PET-OMat-S (machine-learned potential) run on CsVAsPS7 (P1, no. 1) finished: V/N = 28.5 A^3/atom
DFT-PBEsol run on CaBiO3 (R-3, no. 148) finished: V/N = 15.0 A^3/atom
MACE-MPA-0 (machine-learned potential) run on HfZrO (P3m1, no. 156) finished: V/N = 15.8 A^3/atom
SevenNet-l3i5 (machine-learned potential) run on ordered Hf0.25Ti0.75O2 (Immm, no. 71) finished: V/N = 11.2 A^3/atom
PET-OMAD-S (machine-learned potential) run on Pt2AuCu5 (I4/mmm) finished: V/N = 13.1 A^3/atom
PET-OMAD-S (machine-learned potential) run on YZrN2 (R-3m, no. 166) finished: V/N = 12.8 A^3/atom
DFT-PBEsol run on MnP-type PtGe finished: V/N = 16.2 A^3/atom; vs experiment: volume = 16.14 Å³/atom (diffraction)
SevenNet-0 (machine-learned potential) run on Ca2LaIr (Pnma) finished: V/N = 31.1 A^3/atom
DFT-r2SCAN run on Nb2Pd4InGa (Pmmm) finished: V/N = 16.0 A^3/atom
SevenNet-0 (machine-learned potential) run on HgZn3STe3 (Amm2, no. 38) finished: V/N = 29.0 A^3/atom
rev-vdW-DF2 run on ScSbSe3 (R3m, no. 160) finished: V/N = 25.5 A^3/atom
PET-OMat-S (machine-learned potential) run on MgCu2SiS2Se2 (Fmm2) finished: V/N = 20.6 A^3/atom
SevenNet-l3i5 (machine-learned potential) run on Sr4CaCdP2Bi2 (P4/mmm) finished: V/N = 34.9 A^3/atom
r2SCAN+D3(BJ) run on In2Ga2P3As (P3m1, no. 156) finished: V/N = 23.3 A^3/atom
PET-OMat-S (machine-learned potential) run on Cu2CdGeS2Se2 (Fmm2, no. 42) finished: V/N = 22.0 A^3/atom
DFT-r2SCAN run on Ga4AsPSb2 (P-1, no. 2) finished: V/N = 20.7 A^3/atom
DFT-r2SCAN run on In6Ga6As11P (Amm2) finished: V/N = 26.6 A^3/atom
DFT-PBEsol run on Co2Pd3 (R-3m, no. 166) finished: V/N = 13.1 A^3/atom
PET-OMat-S+D3(BJ) (machine-learned potential) run on MgHgZn2Te2Se2 (C2, no. 5) finished: V/N = 27.9 A^3/atom
PET-MAD-S 1.6 (machine-learned potential) run on ordered Cd0.2Zn0.8S (Imm2, no. 44) finished: V/N = 20.6 A^3/atom
DFT-HSE06 run on Ti6CuAlGa (P-6, no. 174) finished: V/N = 16.1 A^3/atom
WC run on ZnTa2N4 (Fd-3m, no. 227) finished: V/N = 11.8 A^3/atom
PET-OMAD-S (machine-learned potential) run on V2Cu (Fmmm, no. 69) finished: V/N = 12.3 A^3/atom
DFT-PBEsol run on Ti4VGa3 (I4/mcm, no. 140) finished: V/N = 15.3 A^3/atom
DFT-PBEsol run on Mg2CoCu3O6 (Pm, no. 6) (remark: doubtful) finished: V/N = 9.7 A^3/atom
DFT-PBEsol run on In4N2PAs (P1, no. 1) finished: V/N = 20.7 A^3/atom
DFT-PBEsol run on MgYPd (Pnma, no. 62) finished: V/N = 21.0 A^3/atom
r2SCAN+D3(BJ) run on BiSb3SeTe5 (Cm, no. 8) finished: V/N = 32.4 A^3/atom
HSE12s run on La2Ni3Pd4 (Fmmm, no. 69) finished: V/N = 17.0 A^3/atom
PET-MAD-S 1.6 (machine-learned potential) run on AgAu3Hg4Se3S (P1) finished: V/N = 26.4 A^3/atom
SevenNet-l3i5 (machine-learned potential) run on BaSrNi4Zn6 (Amm2) finished: V/N = 17.9 A^3/atom
DFT-PBEsol run on rock-salt LaS (Fm-3m, no. 225) finished: V/N = 24.5 A^3/atom; vs experiment: volume = 25.08 Å³/atom (diffraction)